First-principles data

Q: What does HSE06@PBE give for a two-dimensional (2D) nanosheet of ordered InSe0.5S0.5 [P63mc, hexagonal] (layer number N = 1)?
A: The calculated minimum vertical band gap is 2.591 eV.

Q: What does PBEsol give for a (0001)-oriented surface of corundum-type In2O3 [R-3c, rhombohedral] (7.3 Å thick film)?
A: The calculated minimum vertical band gap is 1.646 eV.
When bulk In2O3 (Ia-3) is measured, the band gap is 2.89 eV.

Task: estimate the PBE result for a (11-20)-oriented surface of In2NAs [P3m1, trigonal] (7.9 Å thick film).
Answer: calculated minimum vertical band gap 0.496 eV

Q: What does PBEsol give for the (11-20) surface of KCaCO3F [P-6m2] (12.7 Å film)?
A: The calculated minimum vertical band gap is 4.105 eV.

Q: What does GLLB-SC give for a (10-10)-oriented surface of 2H-GaSb (14.9 Å thick film)?
A: The calculated minimum vertical band gap is 0.960 eV.
Experimentally, GaSb (P63mc) has a band gap of 0.84 eV (nanostructure, monochromated valence EELS onset).

Q: What does PBE+D3(BJ) give for a two-dimensional (2D) nanosheet of ordered GaTe0.5Se0.5 [P63mc, hexagonal] (layer number N = 1)?
A: The calculated minimum vertical band gap is 1.276 eV.
Measurements on GaTe0.5Se0.5 (alloy, monoclinic, C2/m) find a band gap of 1.8 eV (nanostructure, photoluminescence).

Q: What does HSE06@PBE give for the (100) surface of LiSiNO [Pca21] (5.2 Å film)?
A: The calculated minimum vertical band gap is 4.808 eV.

Q: What does PBE give for a (100)-oriented surface of Li2ScInO4 [I-4m2, tetragonal] (8.5 Å thick film)?
A: The calculated minimum vertical band gap is 2.975 eV.

Task: estimate the LDA result for SnHfO3 [R-3].
Answer: calculated minimum vertical band gap 3.091 eV

Task: estimate the HSE06@PBE result for RbAgHfTe3 [P21/m].
Answer: calculated minimum vertical band gap 0.884 eV

Q: What does TPSS give for a (001)-oriented surface of TiO2 [Pnma, orthorhombic] (18.0 Å thick film)?
A: The calculated minimum vertical band gap is 2.931 eV.
Experimentally, bulk TiO2 (anatase, I41/amd) has a smallest direct gap of 3.5 eV.

Task: estimate the PBE+D2 result for a (0001)-oriented surface of ilmenite LiNbO3 (9.5 Å thick film).
Answer: calculated minimum vertical band gap 4.088 eV
When bulk LiNbO3 (R3c) is measured, the smallest direct gap is 3.9 eV (single crystal, 298 K, direct transition).

Q: What does LDA give for a (11-20)-oriented surface of In2AlNP2 [P3m1, trigonal] (3.8 Å thick film)?
A: The calculated minimum vertical band gap is 1.851 eV.

Q: What does PBE+D3 give for the (11-20) surface of SrAl2Si2 [P-3m1] (8.4 Å film)?
A: The calculated minimum vertical band gap is 0.813 eV.

Task: estimate the WC result for TiSiO4 [Cmmm, orthorhombic].
Answer: calculated minimum vertical band gap 1.056 eV

Q: What does PBE0@PBE give for a (001)-oriented surface of SrF2 [Pnma, orthorhombic] (7.4 Å thick film)?
A: The calculated minimum vertical band gap is 9.046 eV.